[r2SCAN] orthorhombic ordered Hf0.5Ti0.5RuO4 (Cmm2, #35), fixed HfZr2TiO8 cell: average nearest-neighbour interatomic distance = 1.983 Å, average Ru-site bond length (6 nearest neighbors) = 2.056 Å
[PBEsol] tetragonal BeCu2SiS4 (I-42m, #121) (remark: without LO-TO splitting): top zone-centre optical mode = 570 cm⁻¹
[WC] cubic ZnAu2Sn (Fm-3m, #225): atomic volume = 19 A^3/atom
[HSE06] tetragonal ScNb2Mn3 (P4/mmm, #123), under 2 GPa pressure (remark: doubtful: the run may have ended in a false, metastable or unconverged electronic or spin state): frequency of the lowest Γ-point optical mode (negative values denote imaginary frequencies) = 106.4 cm⁻¹
[AM05+SOC] Mg2Pd3Sb (P-3m1), -1.2% biaxial strain in the (0001) plane: near-Fermi-level density of states (DOS, window half-width ≈ 0.2 eV) = 0.356 states/eV per atom
[HSE06] Al3B2P3Sb2 (R3m): calculated bandgap energy = 0.0 eV
[B3LYP] RbFeF6 (R-3m): atomic volume = 17 A^3/atom
[PBEsol] tetragonal FePb2 (P42/mnm, #136) (remark: not the ground state): magnetization M = 0.3 μ_B/atom
[HSE06] rhombohedral TiCrC2 (R3m, #160) (remark: without LO-TO splitting): top zone-centre optical mode = 748 cm⁻¹
[PBEsol] tetragonal ordered Ga0.2Al0.8N (I4/m, #87), +1% strain applied along the [001] axis: atomic volume = 9 A^3/atom
[PBEsol] tetragonal ScPd2Zn3 (P4mm, #99): frequency of the lowest Γ-point optical mode (negative values denote imaginary frequencies) = 87.54 cm⁻¹
[mBEEF] monoclinic YGaSe2 (Pm, #6), fixed LaGaSe2 cell: calculated minimum direct band gap = 1.012 eV
[HLE16] YTl2BiSe2S2 (P2/m): direction-averaged optical dielectric constant = 7.953, mean long-wavelength refractive index = 2.820
[r2SCAN] tetragonal TiNiPd2 (P4/mmm, #123): near-Fermi-level density of states (DOS, window half-width ≈ 0.4 eV) = 0.767 states/eV per atom, highest zone-center phonon frequency of the computed cell = 257.2 cm⁻¹, E_mix (ref. TiNi3 and TiPd3, both Pm-3m) = 39.72 meV/atom
[r2SCAN] beta-germanium nitride, -3% equibiaxial strain in (10-10), other strain components zero: εs = 10 [measured: Ge3N4 (phase not stated): static permittivity = 6.5 (film)]
[evGW@r2SCAN] AgInSTe (I212121): calculated bandgap energy = 1.1 eV
[rVV10] monoclinic Sc2InYN4 (P2/m, #10): calculated bandgap energy = 0.8 eV
[PBEsol+SOC] CePdBi (P63/mmc): near-Fermi-level density of states (DOS, window half-width ≈ 0.2 eV) = 2.598 states/eV per atom, highest spin magnetic moment among all atomic sites = 0.823 μB, maximum absolute m_orb over all atomic sites = 0.631 μB
[HSE06] tetragonal Ca8Zn3Ag (P422, #89): atomic volume = 32 A^3/atom
[LDA] tetragonal PtAl (P4/nmm, #129) (remark: doubtful: it includes the strain energy of another functional's geometry): ΔEf = -1.0 eV per atom [measured: PtAl (P213): formation enthalpy = -47.95 kcal/mol (298 K)]
[r2SCAN] tetragonal WNi3In2 (P4/mmm, #123), fixed WNi3Mg2 cell: frequency of the lowest Γ-point optical mode (negative values denote imaginary frequencies) = 84.89 cm⁻¹
[evGW0@PBEsol] rhombohedral potassium bismuth sulfide (KBiS2) (R3m, #160), under 3 GPa pressure: calculated minimum direct band gap = 2.524 eV [measured: KBiS2 (alloy, Fm-3m) at ambient pressure: band gap = 1.23 eV (diffuse reflectance)]
[r2SCAN] rhombohedral AlB5N6 (R3, #146): Hill shear modulus = 280.6 GPa, Young's modulus E in the Hill approximation = 660.5 GPa, second-order elastic constant C11 = 751.2 GPa, second-order elastic constant C12 = 178.8 GPa, second-order elastic constant C13 = 119.8 GPa
[r2SCAN] rhombohedral ordered Hg0.5Zn0.5O (R3m, #160): atomic volume = 14 A^3/atom